Simulation summary

When GaAgSe2 (I-42d) is measured, the volume is 24.26 Å³/atom (diffraction). vdW-DF3-opt2 predicts that GaAgSe2 (P-4m2, No. 115) has an atomic volume of 25.0 A^3/atom.